{"compound": "tetragonal BaSc₄Si₃ (barium scandium silicide)", "space_group": "P4/mmm", "system": "neutral Si vacancy defect (Vac_Si) (5-fold site), pure-element reservoirs, 32-atom supercell", "method": "DFT (PBE)", "formation energy E_f [eV]": 2.51}
{"compound": "rock-salt MgSe", "space_group": "Fm3̄m", "method": "DFT (PBEsol)", "formation energy per atom [eV/atom]": -1.27, "experimental value": "formation enthalpy -293 kJ/mol (powder, tabulated experimental enthalpy)"}
{"compound": "(112̄0)-oriented trigonal ordered Mg₀.₅Zn₀.₅O surface", "space_group": "P3m1", "system": "thickness t = 6.6 Å", "method": "HSE06+D3(BJ)", "computed lowest direct bandgap [eV]": 3.824, "experimental value": "Mg0.5Zn0.5O (alloy, P63mc): band gap 4.5 eV (film)"}
{"compound": "greenockite (CdS)", "system": "(101̄0) slab, thickness t = 3.6 Å", "method": "AM05", "remark": "doubtful: it includes the strain energy of another functional's geometry", "E_surf [J/m²]": 0.24}
{"compound": "Sc2Ni2Sn", "space_group": "P4/mbm", "system": "(100) surface, 10.7 Å film", "method": "PET-OMat-S (machine-learned potential)", "E_surf [J/m²]": 1.32}
{"compound": "Na2CoSnO4", "space_group": "C2/m", "system": "neutral Co vacancy, 32-atom cell, from the pure elements", "method": "DFT (PBE)", "formation energy E_f [eV]": 0.52}
{"compound": "hexagonal NaMo₃S₃ (sodium molybdenum sulfide)", "space_group": "P6₃/m", "system": "Cd at the Na position (Cd_Na), 1 in every 4 substituted", "method": "DFT (PBE)", "remark": "doubtful", "substitution energy E_sub [eV]": 1.84}
{"compound": "(112̄0)-oriented trigonal Cd₂HgSeTe₂ surface", "space_group": "P3m1", "system": "thickness t = 9.0 Å", "method": "HSE06 hybrid DFT", "CBM depth below vacuum [eV]": 4.04}